Computed values

## Ca6Zn2N (No. 225)
PET-OMat-S (machine-learned potential) results
remark: without LO-TO splitting
ω_max(Γ): 344 cm-1

## ZnMoO4 (I41/a)
DFT-r2SCAN results
average electron effective mass: 1.05 m_e

## HfPtO4 (No. 65), optimized from a Cmmm geometry
vdW-DF-cx results
remark: doubtful: it includes the strain energy of another functional's geometry
E_f: -2.1 eV/atom

## Ga2Mg5Bi (No. 139)
DFT-r2SCAN results
electronic density of states near the Fermi level (within about 0.2 eV): 0.372 states/eV per atom

## IrRh2Co2Ni3 (No. 69)
DFT-r2SCAN results
remark: doubtful: it includes the strain energy of another functional's geometry
E_f: 0.0 eV/atom

## Be2Si (No. 225)
DFT-HSE06 results
average volume per atom: 12 Å³ per atom

## Fe2CoNi5 (No. 47)
DFT-PBEsol results
net magnetic moment μ: 1.3 Bohr magnetons per atom

## Sr3NiAs2O9 (No. 164), at the lattice parameters of Sr3NiSb2O9
DFT-PBEsol results
electronic density of states near the Fermi level (within about 0.4 eV): 0.421 states/eV per atom
spin polarisation near the Fermi level: -52.95 %
maximum site-projected spin moment: 1.580 μ_B

## Mn2MoS2Se4 (No. 156)
vdW-DF-cx results
remark: doubtful: it includes the strain energy of another functional's geometry
E_f: -0.6 eV/atom

## CrIr (No. 123)
DFT-PBEsol results
E_f: -0.2 eV/atom

## HfO3 (No. 166)
DFT-PBEsol results
E_f: -1.9 eV/atom

## Fe2Si (P-3m1), +1% biaxial strain in the (0001) plane, other dimensions held
DFT-HSE06 results
calculated energy gap: 0.0 eV

## LaGe (Cmcm)
DFT (LDA) results
average volume per atom: 25 Å³ per atom

## Cs2CuAuCl2Br4 (No. 139), [100] axis strained uniaxially by -1%
DFT-PBEsol results
strain energy Es: 0.207 meV per atom
tension-positive uniaxial stress: -0.202 GPa

## Ba2CoCuN2 (No. 47)
DFT-HSE06 results
maximum site-projected spin moment: 1.759 μ_B

## TlCuSe (No. 194)
DFT-r2SCAN results
arithmetic mean of the Voigt and Reuss shear moduli: 20.93 GPa
modulus of elasticity (Hill average): 54.80 GPa
elastic constant C11: 100.5 GPa
elastic constant C12: 52.50 GPa
elastic constant C13: 25.98 GPa
elastic constant C33: 54.43 GPa

## Ba6MgAu (No. 139)
WC results
electronic density of states near the Fermi level (within about 0.2 eV): 1.212 states/eV per atom

## KNiGaF6 (No. 149)
SCAN0 results
maximum site-projected spin moment: 1.824 μ_B
median optical excitation energy: 21.33 eV

## Hf2N2Se (No. 194), biaxially strained by -0.8% in the (0001) plane
DFT-HSE06 results
calculated direct gap Eg,dir: 2.898 eV

## MnPd2Zn (No. 225)
DFT-PBEsol results
electronic density of states near the Fermi level (within about 0.2 eV): 0.568 states/eV per atom
Fermi velocity averaged over the Fermi surface: 5.045 10⁵ m/s
spin polarisation near the Fermi level: -38.53 %
maximum site-projected spin moment: 3.691 μ_B

## GeSi7C2 (No. 44)
DFT-HSE06 results
electronic density of states near the Fermi level (within about 0.2 eV): 0.043 states/eV per atom

## VNiBi (P63/mmc)
optB88-vdW results
remark: not the ground state
electronic density of states near the Fermi level (within about 0.4 eV): 1.074 states/eV per atom
spin polarisation near the Fermi level: 16.66 %
maximum site-projected spin moment: 1.079 μ_B

## Cu4PbSiS4Se2 (No. 8), -3.6% biaxial strain parallel to (001), zero out-of-plane strain
HISS results
remark: doubtful
calculated energy gap: 0.4 eV

## KAs4N3O6 (No. 191)
r²SCAN+rVV10 results
E_f: -1.1 eV/atom

## InPbGaF6 (No. 149)
DFT-r2SCAN results
average volume per atom: 18 Å³ per atom

## Ga8P7Sb (No. 121), biaxially strained by -1.6% in the (001) plane
DFT-PBEsol results
harmonic mean of the directional hole effective masses: 0.194 m_e
strain energy Es: 4.804 meV per atom
average in-plane stress (σxx + σyy)/2 (tensile > 0): -2.220 GPa

## NiPd2Fe (No. 123), biaxially strained by -1% in the (001) plane
DFT-r2SCAN results
electronic density of states near the Fermi level (within about 0.2 eV): 0.607 states/eV per atom
spin polarisation near the Fermi level: -58.63 %
maximum site-projected spin moment: 3.473 μ_B
atomic orbital magnetic moment (most magnetic element): 0.055 μ_B
strain energy Es: 1.953 meV per atom
average in-plane stress (σxx + σyy)/2 (tensile > 0): -2.281 GPa

## Rb2AgAuCl5F (Fmm2)
DFT-HSE06 results
average volume per atom: 29 Å³ per atom

## Zn3N2 (zinc nitride) (No. 194)
HSE12 results
calculated direct gap Eg,dir: 0.972 eV
experiment: Zn3N2 (cubic anti-bixbyite, Ia-3): optical gap 1.35 eV (film, optical transmittance and reflectance)

## SrMgSn2Se4 (No. 65)
PET-OMAD-S (machine-learned potential) results
lowest zone-center optical phonon frequency (negative if imaginary): 54.27 cm-1

## MoSn2S2Se4 (No. 156)
rev-vdW-DF2 results
calculated energy gap: 0.0 eV

## orthorhombic strontium zirconate (No. 62), [100] axis strained uniaxially by +1.2%
DFT-HSE06 results
calculated energy gap: 5.3 eV